Q: What does DFT (r2SCAN) give for CsTi<sub>2</sub>OTe<sub>2</sub> (No. 123)?
A: The calculated band gap is 0.00 eV.

Task: estimate the DFT (r2SCAN) result for KSr<sub>2</sub>HfTi<sub>2</sub>ON<sub>5</sub> (No. 129).
Answer: mean surface energy of the equilibrium shape 0.58 J/m², share of the equilibrium shape on its main form of face 69 %, flatness of the equilibrium shape 4.11, elongation of the equilibrium shape 1, sphericity of the equilibrium shape 0.65 and formation energy of a 5 nm particle -1.699 eV per atom

Task: estimate the DFT (r2SCAN) result for SiC (No. 4).
Answer: shear modulus 191 GPa and Young's modulus 445 GPa
When SiC (phase not stated) is measured, the shear modulus is 170 GPa (ceramic, sintered plate, average of nine points, ultrasonic pulse-echo). When SiC (α, P63mc) is measured, the Young's modulus is 410 GPa (ceramic of density 3.10 g/cm3).

Q: What does DFT (r2SCAN) give for a (310)-oriented MgSc<sub>2</sub>O<sub>4</sub> surface (No. 227)?
A: The surface energy is 1.60 J/m².

Task: estimate the DFT (r2SCAN) result for V<sub>2</sub>Re (No. 139) (species: O2).
Answer: energy given off on taking up O2 8.67 eV per molecule and mass that the first step takes up as O2 2.2 %

Task: estimate the r2SCAN+rVV10 result for Na<sub>3</sub>CdOF<sub>3</sub> (No. 123).
Answer: volume 12.2 Å³ per atom

Task: estimate the DFT (r2SCAN) result for Ti<sub>3</sub>SnO (No. 63).
Answer: bulk modulus 146 GPa

Q: What does DFT (r2SCAN) give for Sr<sub>4</sub>Zr<sub>4</sub>O<sub>11</sub> (No. 6)?
A: The bulk modulus is 139 GPa.

Q: What does DFT (r2SCAN) give for HfZr2O6 (Pca21)?
A: The density is 7.46 g/cm³, the energy above competing phases is 18 meV/atom and the cohesive energy is 7.61 eV/atom.

Q: What does DFT (r2SCAN) give for a (0001)-oriented ilmenite-type CuVO<sub>3</sub> surface (No. 148) (on: cation)?
A: The adsorption energy of H2O on a metal or metalloid ion is -0.68 eV, the adsorption energy of NH3 on a metal or metalloid ion is -1.01 eV and the adsorption energy of H2O on a metal or metalloid ion less that of NH3 is 0.33 eV.

Task: estimate the a fit to the RPA's screening (on r2SCAN's bands) result for Ag<sub>2</sub>MgSiSe<sub>4</sub> (No. 82).
Answer: inverse range of the screening 1.20 Å⁻¹

Q: What does hybrid DFT (HSE06) give for LuZnGaO4 (P4122)?
A: The net magnetic moment is 0.00 μB per atom.

Task: estimate the DFT-LDA result for SnWO<sub>4</sub> (No. 52).
Answer: volume 13.1 Å³ per atom
As measured, it has a volume of 13.65 Å³/atom (diffraction).

Q: What does r2SCAN+rVV10 give for Ag7MnGaSn3Te4Se8 (P1)?
A: The density is 5.91 g/cm³, the energy above competing phases is 63 meV/atom and the cohesive energy is 3.23 eV/atom.

Q: What does DFT (r2SCAN) give for V5S8 (C2/m) (remark: the magnetic order is undecided)?
A: The largest atomic moment is 1.78 μB, the magnetisation is 0.21 T, the size of the spin polarisation at Fermi level is 65 % and the lead of parallel spins over the best other order is -17 meV per magnetic atom.
In experiments on it, the ordered moment is 1.5 μB (for V, neutron diffraction).

Task: estimate the hybrid DFT (HSE06) result for HgMo<sub>2</sub>Te<sub>4</sub> (No. 164).
Answer: calculated band gap 1.27 eV

Q: What does DFT (r2SCAN) give for Fe6Ni7Al14 (R-3)?
A: The calculated band gap is 0.00 eV.

Task: estimate the DFT (r2SCAN) result for MgCrO<sub>4</sub> (No. 167).
Answer: bulk modulus 88 GPa

Q: What does DFT (r2SCAN) give for NiZrTe (No. 129)?
A: The formation energy is -0.51 eV per atom.

Task: estimate the DFT (r2SCAN) result for In8W7Se15S7 (P-3).
Answer: formation energy -0.71 eV per atom

Task: estimate the r2SCANh result for V<sub>7</sub>SiO<sub>20</sub> (No. 1).
Answer: calculated band gap 2.56 eV

Q: What does DFT (r2SCAN) give for HfGaGe (No. 63)?
A: The calculated band gap is 0.00 eV.

Q: What does hybrid DFT (HSE06) give for LaHfTaO<sub>6</sub> (No. 19)?
A: The electronic permittivity is 4.23, the lowest optical vibration at Γ is 58 cm⁻¹ and the highest vibration at Γ, with the longitudinal shift is 866 cm⁻¹.

Task: estimate the DFT (r2SCAN) result for CsBa<sub>2</sub>LaPt<sub>2</sub>Zn<sub>2</sub>C<sub>12</sub> (No. 164).
Answer: shear modulus 44 GPa and Young's modulus 115 GPa